Calculated properties

MgCdZn2S4 (No. 6) by RPBE+D3 => cell volume per atom 21.7 Å³ per atom
W2MoSi6 (No. 12), (001)-plane biaxial strain: -3% by PET-OMAD-S (machine-learned potential) => cell volume per atom 12.8 Å³ per atom
Ti3Ta3Al2C4 (No. 164) by r2SCAN => cell volume per atom 12.9 Å³ per atom
Au by PBEsol => cell volume per atom 17.0 Å³ per atom; vs expt.: volume = 16.96 Å³/atom (diffraction)